boron thiophosphate (BPS4) [I222, No. 23]; HSE06; computed electronic band gap 3.1 eV [experiment: BPS4 (alloy, Ibam): band gap 3.3 eV (UV-vis-NIR spectroscopy)]
YAlH6 [R-3m, No. 166]; r2SCAN+rVV10; computed electronic band gap 2.6 eV
BaHf(BO3)2 [P21/m, No. 11]; PBE; computed electronic band gap 4.0 eV
sodium fluoride (NaF) [P63/mmc, No. 194]; r²SCAN; computed electronic band gap 7.2 eV [experiment: NaF (NaCl structure, Fm-3m): band gap 11.6 eV]